DFT results

Q: What does OFR2 give for a neutral missing Sc atom in MgSc2Pd3 (P4/mmm, No. 123) (24-atom supercell)?
A: The density of states within about 0.4 eV of the Fermi level is 0.540 states/eV per atom.

Task: estimate the HISS result for a substitutional Se impurity at the Zn site in β-ZnMoO4 (1 in every 4 substituted).
Answer: theoretical widest gap near the Fermi level 2.915 eV, theoretical gap between filled and empty levels 2.915 eV and net spin moment of the cell 2 μB
When undoped ZnMoO4 (P2/c) is measured, the band gap is 3.17 eV (powder, diffuse reflectance).

Task: estimate the DD-r2SCANH result for V substituting for In in CdIn2O4 (I41/amd) (1 in 8) (remark: doubtful).
Answer: theoretical widest gap near the Fermi level 2.025 eV

Task: estimate the DFT (PBEsol) result for a (10-10)-oriented Mn2ZnC surface (P6_3/mmc, No. 194) (t_film = 12.2 Å).
Answer: magnetic moment 0.94 μB/atom

Task: estimate the r2SCAN meta-GGA result for TiP2O6F2 (P-3, No. 147).
Answer: theoretical band gap 3.31 eV

Task: estimate the HSE06 hybrid DFT result for the (100) surface of Rb2NaMnF6 (I4/mmm) (5.9 Å film).
Answer: ionization potential 6.96 eV

Task: estimate the MS0 result for W substituting for Hf (site 3 of 3) in Hf3Ti3C2N4 (P3m1) (1 in 12) (remark: doubtful: it includes the strain energy of another functional's geometry).
Answer: substitution energy 2.97 eV

Q: What does r2SCAN meta-GGA give for a substitutional Mo impurity at the In site in CsCl-type PdIn (1 in every 16 substituted)?
A: The substitution energy is 2.23 eV.

Q: What does DFT (PBEsol) give for a substitutional Mg impurity at the P site in Ag3PS4 (Pmn2_1, No. 31) (1 in every 4 substituted)?
A: The substitution energy is 0.74 eV.

Q: What does r2SCAN meta-GGA give for Ag substituting for In in CaIn2 (P63/mmc) (25% Ag)?
A: The density of states within about 0.4 eV of the Fermi level is 0.459 states/eV per atom.

Q: What does DFT (PBEsol) give for a (001)-oriented IrCo8 surface (I4/mmm, No. 139) (t_film = 3.5 Å)?
A: The work function is 4.83 eV.

Task: estimate the r2SCAN meta-GGA result for a (001)-oriented BiGaO3 surface (P2_1/c, No. 14) (t_film = 7.5 Å).
Answer: surface energy 0.45 J/m2

Task: estimate the r2SCAN meta-GGA result for In6Al7 (R-3m).
Answer: formation energy 0.13 eV/atom

Task: estimate the r2SCAN meta-GGA result for neutral antisite Co on the Pd sublattice in Sc4Rh2CoPd (R-3m, No. 166) (32-atom supercell).
Answer: spin polarisation near the Fermi level 18.20 % and largest spin moment on one atom 1.400 μB

Q: What does r2SCAN+D3(BJ) give for a (11-20)-oriented InGa2BAs4 surface (R3m, No. 160) (t_film = 7.8 Å)?
A: The ionization potential is 5.07 eV.

Q: What does SCAN give for Zr2Zn3Al3 (Pmmm, No. 47)?
A: The density of states within about 0.4 eV of the Fermi level is 0.269 states/eV per atom.